{"formula": "CdTe₂Tl₂", "sg": "C2/c", "case": "no spin", "xc": "DFT-r2SCAN", "volume [Å^3/atom]": 35.9}
{"formula": "3R-AgNiO₂", "xc": "DFT-r2SCAN", "volume [Å^3/atom]": 11.3, "experimental value": "volume = 11.45 Å³/atom (diffraction)"}